Computed values

## trigonal HgS2Se2W2 [P-3m1]
r²SCANh results
calculated band gap Eg: 1.01 eV

## InAl(BO3)2 [C2]
DD-r²SCANH with spin-orbit coupling results
calculated band gap Eg: 5.99 eV

## cubic iridium gallium silicide Ir13Ga12Si16 [Pm-3m]
r²SCAN results
calculated band gap Eg: 0.00 eV

## monoclinic Al2BCdCuN8Si3 [Pc]
HSE results
calculated band gap Eg: 3.66 eV

## Mg2Zn22S23 [Pm]
HSE results
calculated band gap Eg: 2.55 eV

## GdCu8Cd3InGe3Te4Se12 [Pm]
HSE results
calculated band gap Eg: 0.97 eV

## tetragonal B11Cs3H2Si [I4mm]
HSE results
calculated band gap Eg: 0.57 eV

## triclinic bismuth tin oxide Bi2Sn5O13 [P-1]
HSE results
calculated band gap Eg: 3.60 eV

## tetragonal Cu2Ge5P8Zn [P-4]
r²SCAN results
calculated band gap Eg: 0.00 eV

## cubic As2Hg3Se6 [I-43m]
HSE results
calculated band gap Eg: 2.17 eV

## cubic neodymium(III) oxide [Ia-3]
HSE results
remark: 4f levels left out
calculated band gap Eg: 5.15 eV
experimental value: Nd2O3 (Ia-3): optical gap = 4.8 eV (give or take 0.1, at an unstated temperature, by spectroscopic ellipsometry, on an epitaxial film)

## MnGe [P63/mmc]
r²SCAN results
calculated band gap Eg: 0.00 eV
experimental value: MnGe (P213): band gap = 0 eV (a metal, no gap)

## hexagonal AlH3O6W [P63]
HSE results
calculated band gap Eg: 5.33 eV

## monoclinic indium aluminum oxide In5Al7O18 [Cm]
HSE results
calculated band gap Eg: 4.58 eV

## tetragonal O20Sr19 [P4/n]
r²SCAN results
calculated band gap Eg: 3.19 eV

## cubic rhodium platinum phosphide RhPtP [F-43m]
r²SCAN results
calculated band gap Eg: 0.00 eV

## trigonal Ag15Br17ILi3 [P31m]
DD-RSH-CAM with spin-orbit coupling results
calculated band gap Eg: 2.91 eV

## Ga2SbS2 [P-3]
HSE results
calculated band gap Eg: 0.31 eV

## trigonal B2Ca2ClN4Y [P-3m1]
DD-r²SCANH with spin-orbit coupling results
calculated band gap Eg: 5.21 eV

## monoclinic lead gallium fluoride PbGaF7 [P21]
r²SCAN+rVV10 results
calculated band gap Eg: 2.18 eV

## tetragonal Cu16Ge7HfS32Zn8 [P-4]
r²SCANh results
calculated band gap Eg: 1.86 eV

## tetragonal cesium zirconium telluride CsZr6Te2 [I4/mmm]
r²SCAN+rVV10 results
calculated band gap Eg: 0.00 eV

## triclinic gadolinium mercury phosphide GdHg8P15 [P1]
HSE results
calculated band gap Eg: 0.19 eV

## In4TeSe3 [P3m1]
HSE results
calculated band gap Eg: 0.76 eV

## cubic beryllium tungstate [F-43m]
DD-RSH-CAM with spin-orbit coupling results
calculated band gap Eg: 9.43 eV

## stannite CdCu2SiTe4 [I-42m]
HSE06 with spin-orbit coupling results
calculated band gap Eg: 1.07 eV

## monoclinic silver niobium oxide AgNb3O8 [C2/c]
HSE results
calculated band gap Eg: 2.99 eV

## triclinic Mn8O40Si15Ti [P-1]
r²SCAN+U results
calculated band gap Eg: 2.95 eV

## triclinic As2MoS [P-1]
r²SCAN results
calculated band gap Eg: 0.00 eV

## orthorhombic arsenic(V) oxide [Pnma]
HSE results
calculated band gap Eg: 3.31 eV

## BaCa2Pb4S7 [C2/m]
HSE results
calculated band gap Eg: 2.36 eV

## K2HgSnTe4 [I-42m]
r²SCAN+rVV10 results
calculated band gap Eg: 0.68 eV